crystal & space group & system & experiment & method & remark & result \\
\hline
2H-AgAlO$_{2}$ & - & +0.75% equibiaxial strain in (11$\bar{2}$0) & unstrained AgAlO2 (P63/mmc): volume = 11.09 Å³/atom (diffraction) & DFT (r2SCAN) & - & volume 11.1 Å³/atom \\
Ca3Sc2Os & P4/mmm & - & - & r²SCAN+SOC & - & density of states within about 0.2 eV of the Fermi level 0.817 states/eV per atom \\
RuAl & P2$_{1}$3, cubic & - & - & hybrid DFT (HSE06) & - & density of states within about 0.2 eV of the Fermi level 0.507 states/eV per atom \\
Fe$_{2}$Co & Fd$\bar{3}$m, cubic & cell parameters taken from Fe$_{2}$Pd & - & hybrid DFT (HSE06) & - & net moment 2.60 μB/atom \\
Cd$_{6}$HgS$_{6}$Se & R3m, rhombohedral & - & - & DFT (r2SCAN) & without LO-TO splitting & top optical phonon 294 cm-1 \\
Ga$_{5}$N$_{2}$PAs$_{2}$ & R3m, rhombohedral & - & - & DFT-LDA & - & density of states within about 0.2 eV of the Fermi level 0.061 states/eV per atom \\
CaZr$_{2}$Ir$_{2}$ & I4/mmm, tetragonal & under biaxial strain of +3% in the (001) plane, other dimensions fixed & - & PET-OMAD-S (machine-learned potential) & without LO-TO splitting & top optical phonon 221 cm-1 \\
LiCu3 & R-3m & - & - & mBEEF & - & density of states within about 0.4 eV of the Fermi level 0.276 states/eV per atom \\